DFT results

Formula  Space group  Case  Method  Volume [Å³/atom]  expt.
2H-WS2  P63/mmc  -0.75% uniaxial strain along [11-20]  SevenNet-l3i5+D3(BJ) (machine-learned potential)  17.5  unstrained WS2 (P63/mmc): volume 17.68 Å³/atom (diffraction)